Benchmark for DyAu2In (Fm-3m)

### Lattice constant a
| source | value | notes |
|---|---|---|
| experiment | 6.885 Å | - |
| DFT (PBEsol) | 6.897 Å | calculated |

### Volume
| source | value | notes |
|---|---|---|
| experiment | 20.40 Å³/atom | diffraction |
| SevenNet-l3i5 (machine-learned potential) | 21.47 Å³/atom | calculated |
| DFT (PBE) | 21.42 Å³/atom | calculated |
| r2SCAN meta-GGA | 20.82 Å³/atom | calculated |
| DFT (PBEsol) | 20.51 Å³/atom | calculated |